Computed values

formula	symmetry	case	method	result	experiment
HfTi3Si3Ge	Pm, No. 6	(010) in-plane biaxial strain of +0.8%	PBEsol	a-axis lattice constant 5.108 angstrom; lattice parameter b 3.661 angstrom; cell length c 6.664 angstrom; calculated density 6.382 g/cm3; avg. NN distance r_NN 2.523 angstrom; shortest Hf–neighbor distance in the first coordination shell 2.617 angstrom	-
Ge2N2O	Cmc2_1, No. 36	-0.5% axial strain in the [001] direction	r²SCAN	a-axis lattice constant 9.347 angstrom; lattice parameter b 5.784 angstrom; cell length c 5.105 angstrom; calculated density 4.556 g/cm3; avg. NN distance r_NN 1.786 angstrom; shortest N–neighbor distance in the first coordination shell 1.821 angstrom	Ge2N2O (Cmc21): a = 9.312, b = 5.755, c = 5.105 Å (time-of-flight neutron diffraction, on the paper's own axes)
Si3GeSn2	I-4m2	-	PBEsol	a-axis lattice constant 4.131 angstrom; cell length c 17.56 angstrom; calculated density 4.370 g/cm3; avg. NN distance r_NN 2.512 angstrom; shortest Ge–neighbor distance in the first coordination shell 2.454 angstrom; d_max from Ge to its first coordination shell 2.454 angstrom	-
V2Mn2O5F7	C2, No. 5	-	PBE+U	a-axis lattice constant 9.281 angstrom; lattice parameter b 5.207 angstrom; cell length c 8.929 angstrom; conventional unit cell angle β 108.8 deg	-
MoSiC2	P-4m2, No. 115	(001) in-plane biaxial strain of +1%	PBE	a-axis lattice constant 3.172 angstrom; cell length c 4.766 angstrom; calculated density 5.128 g/cm3; avg. NN distance r_NN 1.955 angstrom; shortest Mo–neighbor distance in the first coordination shell 2.046 angstrom; d_max from Mo to its first coordination shell 2.046 angstrom	-
SnSi3O8	C2, No. 5	(001) in-plane biaxial strain of -1%	PBE	a-axis lattice constant 7.260 angstrom; lattice parameter b 7.230 angstrom; cell length c 7.352 angstrom; calculated density 2.848 g/cm3; avg. NN distance r_NN 1.657 angstrom; shortest Si–neighbor distance in the first coordination shell 1.623 angstrom	-
RuMo4	I4/mmm, No. 139	at a pressure of 4.5 GPa	PBE	a-axis lattice constant 2.695 angstrom; cell length c 21.19 angstrom; calculated density 10.46 g/cm3; avg. NN distance r_NN 2.695 angstrom; shortest Ru–neighbor distance in the first coordination shell 2.695 angstrom; d_max from Ru to its first coordination shell 2.709 angstrom	-
NiSi	Pmmn	+2.4% biaxial strain in the (010) plane	PBEsol	a-axis lattice constant 3.016 angstrom; lattice parameter b 3.179 angstrom; cell length c 4.790 angstrom; calculated density 6.275 g/cm3; avg. NN distance r_NN 2.361 angstrom; shortest Ni–neighbor distance in the first coordination shell 2.361 angstrom	NiSi (Pmmn): a = 3.027 Å (powder XRD, on the paper's own axes); unstrained NiSi (orthorhombic, Pnma): density = 5.92 g/cm³ (theoretical density)